crystal, space group, system, experimental value, functional, result
InAg, "P4/mmm, tetragonal", initial symmetry P4/mmm, -, optB88-vdW, enthalpy of formation 0.04 eV per atom
SnSSe, "P2/m, monoclinic", -, "SnSSe (alloy, P-3m1): band gap 1.59 eV (nanostructure, diffuse reflectance)", HSE06, calculated electronic band gap 1.51 eV